compound, symmetry, system, observed, functional, remark, result
BiInGa2O6, R3, +3.6% shear strain between [1-100] and [0001], -, DFT (PBEsol), doubtful, harmonic mean of the directional hole effective masses 2.126 m₀
CuAu-ordered Ga2AsSb, P-4m2, +2% biaxial strain in the (001) plane, -, DFT (PBEsol), -, (001) out-of-plane strain -1.967 %
rhombohedral BaTiO3, -, "(0001) biaxial strain, ε = -1.5%", -, PET-OMAD-S (machine-learned potential), -, strain energy 5.956 meV/atom; average of the two in-plane principal stresses (tension taken as positive) -5.159 GPa
Al1 As1 Ga2 P2, "P3m1, trigonal", "+2% strain along [1-100], no Poisson relaxation", -, GW (G₀W₀@PBE), -, calculated band gap 2.0 eV
ordered GaP0.5As0.5, "P3m1, trigonal", with the lattice vectors of In2PAs, -, DFT (PBE), -, lowest optical phonon frequency at Γ (imaginary shown as negative) 53.19 cm⁻¹
zinc blende BP, "F-43m, cubic", -, band gap 2.1 eV, GW (G₀W₀@PBE), -, calculated band gap 2.0 eV
Na4 O4 Sn1, "P-1, triclinic", -1% [001] uniaxial strain, -, PBE0@PBE, -, "calculated direct gap Eg,dir 4.395 eV"
TaP, Fm-3m, -, -, MS2, -, V/N 16 Å3/atom
rock-salt CsCl, Fm-3m, -, CsCl (Pm-3m): band gap 8.2 eV, HSE06@PBE, -, "calculated direct gap Eg,dir 6.116 eV"
Ba2AsSbS6, Fm-3m, -, -, PET-OMat-S (machine-learned potential), -, bulk modulus B 57 GPa
kesterite Cu2ZnSnS4, -, -, "volume 20.02 Å³/atom (293 K, diffraction)", DFT (PBE), -, V/N 20 Å3/atom
C1 Si1, "P3m1, trigonal", "(0001) biaxial strain, ε = -1.5%", "unstrained C1 Si1 (3C, F-43m): electronic permittivity 6.38 (298 K)", DFT (PBE), -, lowest optical phonon frequency at Γ (imaginary shown as negative) 164.3 cm⁻¹; ε∞ (isotropic average) 7.023
Fe3 Y1, "R-3m, rhombohedral", "(0001) biaxial strain, ε = +1.6%", unstrained Fe3 Y1 (R-3m): net moment 1.22 μB/atom (at a low temperature), r²SCAN+rVV10, -, net spin moment 1.6 Bohr magnetons per atom
Sr2AlTaO6, P4/mmm, -1% biaxial strain in the (001) plane, -, DFT (PBEsol), -, calculated band gap 1.0 eV
Ag1 F6 K1 V1, "F-43m, cubic", -, -, DFT (PBEsol), -, largest atomic spin magnetic moment 0.964 μB
anyuiite (Pb2Au), -, -, "band gap 0 eV (a metal, no gap)", AM05, -, calculated band gap 0.0 eV
B2 Co1 Fe1, "I-4m2, tetragonal", "(001) biaxial strain, ε = -2.25%", -, MACE-MPA-0 (machine-learned potential), -, V/N 8 Å3/atom
Ag1 F6 K2 Ni1, "Fm-3m, cubic", -, -, PBE+U, -, V/N 15 Å3/atom
In1 N4 Sc1 Y2, "P2/m, monoclinic", "(001) biaxial strain, ε = -1.6%", -, DFT (LDA), -, conduction-band effective mass 0.24 m₀
InGaAlP3, P3m1, -, -, PET-OMat-S (machine-learned potential), -, Voigt–Reuss–Hill shear modulus 39.93 GPa; Young's modulus (Voigt–Reuss–Hill average) 100.9 GPa; stiffness matrix element C11 129.4 GPa; stiffness matrix element C12 43.76 GPa; stiffness matrix element C13 36.75 GPa; stiffness matrix element C33 145.6 GPa
O1 Pd1, "Fm-3m, cubic", -, -, MACE-MPA-0 (machine-learned potential), -, relative energy vs. the P42/mmc polymorph 458.6 meV/atom
KLaAu4O8, I-4, -, -, MACE-MPA-0+D3(BJ) (machine-learned potential), -, Voigt–Reuss–Hill shear modulus 35.40 GPa; Young's modulus (Voigt–Reuss–Hill average) 93.95 GPa; stiffness matrix element C11 117.5 GPa; stiffness matrix element C12 59.26 GPa; stiffness matrix element C13 67.65 GPa; stiffness matrix element C33 228.8 GPa
As1 B1 In1 N1, "R3m, rhombohedral", -, -, PET-OMat-S (machine-learned potential), -, lowest optical phonon frequency at Γ (imaginary shown as negative) 96.79 cm⁻¹
TiVWGe6, P2, -1.2% uniaxial strain along [010], -, MACE-MPA-0 (machine-learned potential), -, "strain energy 2.034 meV/atom; uniaxial stress (+ tensile, − compressive) -3.543 GPa"
Al3 Ni1 Pt1, "P3m1, trigonal", -, -, DFT (LDA), doubtful: it includes the strain energy of another functional's geometry, E_f -0.8 eV/atom
Ni1 Pd1, "P-6m2, hexagonal", -, -, DFT (PBE), -, density of states within about 0.2 eV of the Fermi energy 2.037 states/eV per atom; spin polarization near the Fermi level -83.85 %; largest atomic spin magnetic moment 0.880 μB
Lu2Zr2O7 pyrochlore, -, -, -, DFT (r2SCAN), -, crystallographic density Dx 7.617 g/cm³; nearest-neighbor distance averaged over all atoms 2.124 angstrom; cell length a 10.40 angstrom; mean distance between the zirconium site and the 6 closest atoms 2.076 angstrom
NiPtGeSi, Pmn21, on the lattice of IrPtGeSi, -, DFT (r2SCAN), -, density of states within about 0.2 eV of the Fermi energy 0.330 states/eV per atom
MoSTe, -, sheet, -, RPBE, doubtful, ionisation energy 4.3 eV
β-CoAl, -, -, "a = 2.86 Å (CsCl type), density 6.14 g/cm³ (B2, from lattice parameters)", DFT (r2SCAN), -, cell length a 2.821 angstrom; crystallographic density Dx 6.354 g/cm³; nearest-neighbor distance averaged over all atoms 2.443 angstrom; shortest bond length from Co to its first coordination sphere 2.443 angstrom; maximum distance from Co to its first-shell neighbors 2.443 angstrom
Cd3 Pd1, "Pm-3m, cubic", +3% [001] uniaxial strain, -, DFT (PBEsol), -, "density of states within about 0.2 eV of the Fermi energy 0.305 states/eV per atom; avg. Fermi velocity vF 11.71 10⁵ m/s; strain energy 1.653 meV/atom; uniaxial stress (+ tensile, − compressive) 1.286 GPa"
K1 P1 Zn1, "P6_3/mmc, hexagonal", "(0001) biaxial strain, ε = -1%", -, PBE+D4, -, strain energy 2.319 meV/atom; average of the two in-plane principal stresses (tension taken as positive) -1.572 GPa